Calculated properties

| crystal | symmetry | system | measured | theory | remark | cell volume per atom [Å³ per atom] |
|---|---|---|---|---|---|---|
| PtCd3 | I4/mmm | - | - | HSE | - | 19 |
| GaVSe4 | P2_12_12 | - | - | GGA-PBEsol | - | 20 |
| TiPo | P6_3/mmc | - | volume = 22.66 Å³/atom (diffraction) | DFT-LDA | - | 22 |
| ordered PbS0.4Se0.2Te0.4 | I4mm | at 2 GPa | - | DFT-LDA | - | 28 |
| Pt5Cu3 | R-3m | - | - | r²SCAN | - | 14 |
| PbCdSe2 | Pmmn | - | - | vdW-DF3-opt2 | - | 29 |
| Mn2Ga2S5 | P-3m1 | spins ferromagnetic | - | rev-vdW-DF2 | - | 19 |
| Y4Te3S4 | C2/m | - | - | PET-OMat-S (machine-learned potential) | - | 28 |
| Zr2Pt2GaBi | I-42d | -1% biaxial strain in the (110) plane | - | r²SCAN | - | 21 |
| PbHfSiO5 | C2/c | - | - | MACE-MPA-0 (machine-learned potential) | - | 14 |
| LiHSe | Pmc2_1 | - | - | r²SCAN | - | 18 |
| Y2CoNi | P4/mmm | - | - | r²SCAN | - | 19 |
| CuV2Se4 | C2/m | - | - | r²SCAN | - | 18 |
| MgSiB4 | P6/mmm | - | - | GGA-PBEsol | - | 9 |
| Pd3PtNi6 | Cm | Cm order with 36% unlike pairs | - | GGA-PBEsol | - | 12 |
| NaAlSi | P4/nmm | +2% biaxial strain in the (001) plane | unstrained NaAlSi (P4/nmm): volume = 21.03 Å³/atom (diffraction) | PBEsol+D3(BJ) | - | 20 |
| ordered TaGa0.75Al0.25 | Pmm2 | +0.5% uniaxial strain along [001] | - | HSE | - | 16 |
| As2SO2 | P1 | P1 order with 44% unlike pairs | - | r2SCAN+D3(BJ) | - | 20 |
| C5H4N2O3Te2 | P-1 | - | - | HSE06+D3(BJ) | - | 13 |
| CrB-type YCo | - | - | - | MACE-MPA-0 (machine-learned potential) | - | 20 |
| Hf2ReS3Se3 | Cm | -0.5% biaxial strain in the (001) plane | - | rVV10 | - | 22 |
| wolframite-type NiWO4 | - | +1% biaxial strain in the (010) plane | unstrained NiWO4 (P2/c): volume = 10.65 Å³/atom (diffraction) | SevenNet-0 (machine-learned potential) | - | 11 |
| TaZnAl2 | I-4m2 | - | - | GGA-PBEsol | - | 15 |
| Ba2FeTaO6 | P4/mmm | +1.6% biaxial strain in the (001) plane | - | BLYP | not the ground state | 15 |
| V5Rh6Ni | Immm | -1% uniaxial strain along [100] | - | GGA-PBEsol | - | 13 |
| IrGa | Pnma | - | IrGa (Pm-3m): volume = 13.55 Å³/atom (diffraction) | PET-MAD-S 1.6 (machine-learned potential) | - | 15 |
| AgBC4N4 | P-43m | - | - | r²SCAN | - | 19 |
| Co2CuAl3 | P4/mmm | - | - | BEEF-vdW | - | 12 |
| WO3 | Pbcn | +3.6% uniaxial strain along [001] | unstrained WO3 (P21/c): volume = 13.22 Å³/atom (diffraction) | GGA-PBEsol | - | 14 |
| ordered CdSnS0.5Te1.5 | Pmmm | - | - | PET-OMAD-S (machine-learned potential) | - | 27 |
| VC | P-6m2 | - | VC (Fm-3m): volume = 9.14 Å³/atom (diffraction) | OFR2 | - | 9 |
| ordered Sc2P0.5As0.5Bi | Imma | C2/m order with 46% unlike pairs | - | r²SCAN | - | 23 |